| Crystal | Symmetry | Case | Theory | Result | experiment |
|---|---|---|---|---|---|
| TiThO4 | I41/a, tetragonal | - | DFT-r2SCAN | static dielectric constant κ 22.3 | - |
| Rb2Cr3Se4 | Cm | - | DFT-r2SCAN | atomic volume 28.4 Å³/atom | - |
| Al12Sr8O21Te2 | Pm, monoclinic | - | DFT-r2SCAN | total magnetic moment per atom 0.00 μB per atom | - |
| Pt2Y3 | R-3, rhombohedral | - | DFT-r2SCAN | ΔHf -1.13 eV atom⁻¹ | - |
| MnMg3Ba2Sb4 | P3m1, trigonal | - | r²SCAN+rVV10 | maximum magnetic moment on an individual atom 4.39 Bohr magnetons; μ0M 0.00 T; energy of the lowest non-ferromagnetic order relative to the ferromagnetic state -43 meV per magnetic atom | - |
| LaB2O4Cl | P-1, triclinic | - | DFT-r2SCAN | electronic contribution to the dielectric constant 3.26; min. optical phonon freq. 68 cm-1; maximum zone-center phonon frequency with LO-TO splitting 1565 cm-1; 1/ε∞ − 1/ε_0 0.208 | - |
| MoCu2Te4 | I-42m, tetragonal | - | DFT-HSE06 | calculated bandgap 0.80 eV | - |
| HgK2P2O7 | C2/c, monoclinic | - | DFT-r2SCAN | atomic volume 14.2 Å³/atom | - |
| KCO3 | P-1, triclinic | - | DFT-r2SCAN | atomic volume 15.6 Å³/atom | KCO3 (P21/c): volume = 15.44 Å³/atom (diffraction) |
| AlZnSbSe | Pmn21, orthorhombic | - | r²SCAN+rVV10 | minimum directional electron effective mass 0.13 mₑ; maximum directional electron effective mass 0.16 mₑ; DOS effective mass of electrons mde 0.14 mₑ; energy separation to the next conduction band at the CBM 0.40 eV; minimum interband spacing to the next-higher band over near-edge electron states 0.32 eV; mh* along the lightest direction 0.13 mₑ | - |
| CdMgCa | Pnma, orthorhombic | - | DFT-r2SCAN | total magnetic moment per atom 0.00 μB per atom | - |
| Ga2InLuO6 | P31m, trigonal | - | DFT-r2SCAN | high-frequency dielectric constant ε∞ (r2SCAN) 4.04 | - |
| Au4Hf | I4/m, tetragonal | - | anisotropic Eliashberg theory in PBEsol | superconducting transition temperature from anisotropic Eliashberg theory 0.0 K | - |
| Ho2PbS4 | Pnma, orthorhombic | temperature: 300 | r²SCAN+rVV10 | largest eigenvalue of κ_lat (r2SCAN, phonon BTE, T = 300 K) 1.09 W/m-K; lattice contribution to the thermal conductivity at 300 K (directional average, single isotope per element, r2SCAN + BTE) 0.66 W/m-K; proportion of heat-carrying phonon scattering due to four-phonon interactions in an r2SCAN BTE calculation at 300 K 22 %; phonon MFP at 50% of cumulative κL at 300 K from the Boltzmann transport equation with r2SCAN 2.6 nm | - |
| AlNiLi2 | F-43m, cubic | - | DFT-r2SCAN | ΔHf -0.19 eV atom⁻¹ | - |
| Ir2GaGe | Fm-3m | wavelength: 800, thickness: 10 | PBEsol, for the best-conducting or the mean polarisation | lowest plasmon energy (best-conducting or mean polarization) 20.09 eV | - |
| Al2CuSe3Br2 | P-3m1, trigonal | - | the learned potential PET-MAD, at its own relaxed structure and not DFT's | volume after relaxation with a machine learning potential 26.71 Å³/atom; formation energy ΔEf with structures relaxed and evaluated by a machine-learned interatomic potential -0.884 eV atom⁻¹; formation energy with respect to competing phases, with relaxations and energies from the same ML interatomic potential 30 meV per atom | - |
| BiSn2Ba | P4/mmm, tetragonal | - | DFT-r2SCAN | total magnetic moment per atom 0.00 μB per atom | - |
| Cu2Sr2NaI2 | P-6m2, hexagonal | - | DFT-r2SCAN | total magnetic moment per atom 0.00 μB per atom | - |
| LiAsSe2 | Cc | - | DD-RSH-CAM with spin-orbit coupling | calculated smallest vertical gap relative to the band gap Eg, both from DD-RSH-CAM 0.11 eV | - |
| kotoite-type Mg3B2O6 | - | - | DFT-r2SCAN | ΔHf -2.88 eV atom⁻¹ | - |
| CoThP | P-6m2, hexagonal | - | DFT-r2SCAN | ΔHf -1.06 eV atom⁻¹ | - |
| RuLaGeO | P4/nmm, tetragonal | - | isotropic Eliashberg theory in PBEsol | isotropic Eliashberg Tc 1.7 K | - |
| Bi4Pd4Hf3 | I-42m, tetragonal | - | DFT-r2SCAN | total magnetic moment per atom 0.00 μB per atom | - |
| chalcopyrite-type ZnGeP2 | - | - | DFT-HSE06 | calculated bandgap 1.87 eV | band gap = 2.2 eV (chalcopyrite, 298 K) |
| SnMgF4 | P-1, triclinic | - | r²SCAN+rVV10 | E_compound − E_competing phases 20 meV per atom | - |
| Ir2Te2IBr | Pmm2, orthorhombic | - | r²SCAN+rVV10 | total magnetic moment per atom 0.00 μB per atom | - |
| Hf3CN2 | P-3m1 | - | DFT-r2SCAN | total magnetic moment per atom 0.00 μB per atom | - |
| TaCa2O4 | Pbca, orthorhombic | - | r²SCAN+rVV10 | ρ 5.84 g/cc; E_compound − E_competing phases 161 meV per atom; energy of cohesion 6.58 eV atom⁻¹; total DOS at the Fermi energy 0.26 per eV per atom | - |
| NiSrAsH2 | P63/mmc, hexagonal | - | DFT-r2SCAN | ρ 5.43 g/cc; E_compound − E_competing phases 21 meV per atom; energy of cohesion 3.40 eV atom⁻¹; total DOS at the Fermi energy 0.28 per eV per atom | - |
| ZnYCsTe3 | Cmcm, orthorhombic | - | DFT-r2SCAN | electronic contribution to the dielectric constant 6.07 | - |
| TiHg2CaF6 | Fm-3m, cubic | - | r²SCAN+rVV10 | ρ 6.35 g/cc; E_compound − E_competing phases 165 meV per atom; energy of cohesion 4.38 eV atom⁻¹ | - |